First-principles data

formula; space group; functional; average volume per atom [Å³/atom]; measured
CNb₆P₅; P2/m; DFT (PBEsol); 15.1; -
CTa; P6₃/mmc; rev-vdW-DF2; 13.0; CTa (Fm-3m): volume 11.04 Å³/atom (diffraction)